Computed values

| Crystal | Space group | Case | Theory | Remark | Result | measured |
|---|---|---|---|---|---|---|
| Cs3TlF6 | R-3c | - | DFT (PBEsol) | - | average volume per atom 24.4 A^3/atom | Cs3TlF6 (I4/mmm): volume = 22.22 Å³/atom (diffraction) |
| trigonal Hg5Te3 | P3m1 | - | r2SCAN meta-GGA | - | net magnetization 0.00 μB/atom | - |
| tetragonal Bi2LuLiK2 | P-4m2 | - | r²SCAN+rVV10 | - | net magnetization 0.00 μB/atom | - |
| tetragonal CuMgRbC4 | I-4m2 | - | r2SCAN meta-GGA | - | average volume per atom 29.2 A^3/atom | - |
| SrMg(CO3)2 | R-3 | - | AFQMC on cohesion (against r²SCAN) | - | AFQMC correction to the cohesive energy -0.08 eV/atom | - |
| KSiBO4 | Cm | - | DD-r²SCANH | - | computed VBM–CBM gap 9.34 eV | - |
| orthorhombic NaK2SbS3 | Cmc2_1 | - | r2SCAN meta-GGA | - | crystal density 2.51 g cm⁻³; E_hull (compound itself excluded from the hull) 47 meV atom⁻¹; cohesive energy per atom 3.11 eV/atom | - |
| orthorhombic Pd5Cu2O8 | Immm | - | r2SCAN meta-GGA | - | average volume per atom 13.5 A^3/atom | - |
| AgSbSBr2 | Cmcm | - | optB86b-vdW | - | net magnetization 0.00 μB/atom | - |
| VRe3 | Fm-3m | no spin | r2SCAN meta-GGA | - | K_0 346 GPa | - |
| CuSnF8 | Cmmm | - | optB86b-vdW | the magnetic order is undecided | net magnetization 0.10 μB/atom | - |
| rhombohedral NaSbTe2 | R-3m | - | r2SCAN meta-GGA | - | average volume per atom 31.7 A^3/atom | - |
| orthorhombic AlZn3CsSe5 | P222_1 | - | r²SCAN+rVV10 | - | crystal density 4.95 g cm⁻³; E_hull (compound itself excluded from the hull) 51 meV atom⁻¹; cohesive energy per atom 3.31 eV/atom | - |
| rhombohedral FeMnLiF6 | R3 | - | HSE06 hybrid DFT | - | maximum local moment m_max 4.21 μ_B; saturation magnetic polarisation J_s 0.00 T; min(E_non-FM) − E_FM -83 meV per magnetic atom | - |
| AlPO3 | R-3 | - | r²SCAN+rVV10 | - | rigidity modulus 42 GPa; Young's modulus E 103 GPa | - |
| tetragonal IrTa2B2 | P4/mbm | - | DFT (PBE) | - | crystal density 15.83 g cm⁻³; E_hull (compound itself excluded from the hull) 61 meV atom⁻¹; cohesive energy per atom 7.93 eV/atom; total DOS at the Fermi energy 0.59 per eV per atom | - |